[r2SCAN meta-GGA] GeN4SiZn2 in P21: atomic volume = 11.4 Å3/atom
[DFT (PBEsol)] TiMo6 in C2/m: atomic volume = 15.3 Å3/atom
[PET-MAD-S 1.6+D3(BJ) (machine-learned potential)] Al2H8Mg in P-3m1: atomic volume = 12.1 Å3/atom
[DFT (PBEsol)] CaGeO2SnSr5 in Amm2: atomic volume = 25.0 Å3/atom
[DFT (PBE)] PbSSnTe in R3m: atomic volume = 30.0 Å3/atom
[PET-OMat-S (machine-learned potential)] Li18Si7Ge in P3m1: atomic volume = 15.0 Å3/atom
[DFT (PBE)] PtW in Pmma: atomic volume = 15.5 Å3/atom
[SevenNet-l3i5 (machine-learned potential)] ZrVWC2 in R3m: atomic volume = 12.5 Å3/atom
[r2SCAN meta-GGA] Al2O6ScY in Imm2: atomic volume = 9.8 Å3/atom
[DFT (PBE)] O6TiZn2Zr in C2/m: atomic volume = 12.8 Å3/atom
[DFT (PBEsol)] Co2NiSi6 in P-3m1: atomic volume = 12.6 Å3/atom
[r2SCAN meta-GGA] InO4Ta in Cmc21: atomic volume = 13.0 Å3/atom [experimental value: InO4Ta (P2/c): volume 11.98 Å³/atom (diffraction)]
[PET-MAD-S 1.6 (machine-learned potential)] alpha-quartz SiO2 in P3221: atomic volume = 12.6 Å3/atom [experimental value: volume 12.58 Å³/atom (diffraction)]
[PET-OMat-S (machine-learned potential)] BC2P in P2221: atomic volume = 8.3 Å3/atom
[DFT (PBEsol)] Al2As3In2P in Cm: atomic volume = 24.7 Å3/atom
[r2SCAN+D3(BJ)] Ga3SeTe2 in C2/m: atomic volume = 28.9 Å3/atom
[PET-OMat-S+D3(BJ) (machine-learned potential)] K8Se3S in Pm-3m: atomic volume = 35.8 Å3/atom
[SevenNet-0 (machine-learned potential)] CdTe: atomic volume = 36.4 Å3/atom [experimental value: volume 34.01 Å³/atom (diffraction)]
[r2SCAN meta-GGA] Ag4O4W in I4/mmm: atomic volume = 14.2 Å3/atom
[r2SCAN meta-GGA] Ba2TiRuO6 in P4/mmm: atomic volume = 12.7 Å3/atom
[PET-MAD-S 1.6+D3(BJ) (machine-learned potential)] ε-InSe in P-6m2: atomic volume = 29.3 Å3/atom
[DFT (PBE)] ClFY2 in R3m: atomic volume = 24.3 Å3/atom
[MACE-MPA-0 (machine-learned potential)] alpha-quartz GeO2 in P3221: atomic volume = 14.4 Å3/atom [experimental value: volume 13.54 Å³/atom (298 K, diffraction)]
[DFT (PBE)] HfSi4Ti in Amm2: atomic volume = 15.4 Å3/atom
[PW91] H4LiNa3 in Pm-3m: atomic volume = 13.0 Å3/atom
[MACE-MPA-0 (machine-learned potential)] CsCuN2Zr in P-4m2: atomic volume = 20.4 Å3/atom
[DFT (PBE)] FeSi-type RuSi in P213: atomic volume = 13.3 Å3/atom
[MEAM (force field)] CoCu2 in P-3m1: atomic volume = 11.7 Å3/atom
[DFT (PBE)] Ge3PbSe3Te in Cm: atomic volume = 28.1 Å3/atom
[r2SCAN meta-GGA] NbO10Ta3 in Cm: atomic volume = 13.8 Å3/atom
[DFT (PBE)] CuNi2 in P-3m1: atomic volume = 11.2 Å3/atom
[PET-MAD-S 1.6 (machine-learned potential)] InSnTi6 in P-6m2: atomic volume = 17.9 Å3/atom